First-principles data

Q: What does SevenNet-l3i5 (machine-learned potential) give for BaTiO<sub>3</sub> (P6<sub>3</sub>/mmc)?
A: The volume per atom is 15 A^3/atom.
Experiment gives BaTiO3 (R3m) a volume of 12.83 Å³/atom (diffraction).

Task: estimate the GGA-PBEsol result for Ba2RuSnO6 (Fm-3m).
Answer: volume per atom 14 A^3/atom

Q: What does PET-OMat-S (machine-learned potential) give for FeNiB<sub>2</sub> (Amm2)?
A: The volume per atom is 8 A^3/atom.

Task: estimate the GGA-PBE result for CoNi<sub>2</sub>Al<sub>2</sub> (I4/mmm).
Answer: volume per atom 12 A^3/atom

Task: estimate the r2SCAN meta-GGA result for InNbO<sub>4</sub> (P-4m2).
Answer: volume per atom 11 A^3/atom
Experiment gives InNbO4 (P2/c) a volume of 11.96 Å³/atom (diffraction).

Q: What does DFT-LDA give for SiO<sub>2</sub> (C2)?
A: The volume per atom is 17 A^3/atom.
When SiO2 (P3221) is measured, the volume is 12.56 Å³/atom (298 K, diffraction).

Task: estimate the GGA-PBEsol result for PtAgRhAl (Pmmm).
Answer: volume per atom 15 A^3/atom

Task: estimate the GGA-PBEsol result for AgNbS<sub>3</sub> (R3) (R3 atomic arrangement with 50% mixed pairs).
Answer: volume per atom 20 A^3/atom

Task: estimate the GGA-PBE result for Y2TaAsO8 (Cm) (-1% biaxial strain in the (100) plane).
Answer: volume per atom 12 A^3/atom

Task: estimate the r2SCAN meta-GGA result for GaAl<sub>2</sub>Sb<sub>2</sub>As (Imm2) (biaxial ε<sub>∥</sub> = +1%, (001) plane).
Answer: volume per atom 27 A^3/atom

Q: What does GGA-PBE give for Cu<sub>3</sub>Al<sub>5</sub> (Pmm2) (uniaxial strain ε = -2.25% along [001])?
A: The volume per atom is 14 A^3/atom.

Q: What does optB88-vdW give for Ge<sub>2</sub>SSe (R-3m)?
A: The volume per atom is 22 A^3/atom.

Q: What does r2SCAN meta-GGA give for alpha-Hf (remark: doubtful)?
A: The volume per atom is 22 A^3/atom.
When it is measured, the volume is 22.38 Å³/atom (diffraction).

Task: estimate the PBE+U result for LiV4Cr3O12 (P1).
Answer: volume per atom 10 A^3/atom

Q: What does PET-OMAD-S (machine-learned potential) give for ZrO<sub>2</sub> (P4<sub>2</sub>/nmc) (uniaxial strain ε = -0.8% along [100])?
A: The volume per atom is 11 A^3/atom.
As measured, unstrained ZrO2 (P42/nmc) has a volume of 11.13 Å³/atom (diffraction).

Task: estimate the PET-OMAD-S (machine-learned potential) result for TiMn2 (P63/mmc).
Answer: volume per atom 12 A^3/atom
Experiment gives it a volume of 13.38 Å³/atom (diffraction).

Q: What does GGA-PBEsol give for Sn3SiGe2 (Imm2)?
A: The volume per atom is 28 A^3/atom.

Task: estimate the MACE-MPA-0 (machine-learned potential) result for In<sub>2</sub>AlGaP<sub>2</sub>As<sub>2</sub> (Fmm2).
Answer: volume per atom 25 A^3/atom

Task: estimate the r2SCAN+rVV10 result for MgI<sub>2</sub> (R-3m) (biaxial ε<sub>∥</sub> = +1.5%, (0001) plane).
Answer: volume per atom 35 A^3/atom
In experiments on unstrained MgI2 (P-3m1), the volume is 34.18 Å³/atom (150 K, diffraction).

Q: What does GGA-PBE give for LuF<sub>3</sub> (P-3m1) (uniaxial strain ε = -3.6% along [0001]) (remark: doubtful)?
A: The volume per atom is 13 A^3/atom.

Q: What does GGA-PBE give for LaP<sub>5</sub> (P2<sub>1</sub>/m) (remark: doubtful: this method may have relaxed the cell to another structure than the given one)?
A: The volume per atom is 21 A^3/atom.

Task: estimate the PET-OMat-S (machine-learned potential) result for Fe2Co3Ni3 (Pmmm) (-1.2% uniaxial strain along [100]).
Answer: volume per atom 11 A^3/atom

Task: estimate the SevenNet-l3i5 (machine-learned potential) result for rutile TaO2 (P42/mnm).
Answer: volume per atom 12 A^3/atom
Experiment gives TaO2 (I41/a) a volume of 11.31 Å³/atom (diffraction).

Task: estimate the PET-OMat-S (machine-learned potential) result for TlGeI3 (P21/m).
Answer: volume per atom 42 A^3/atom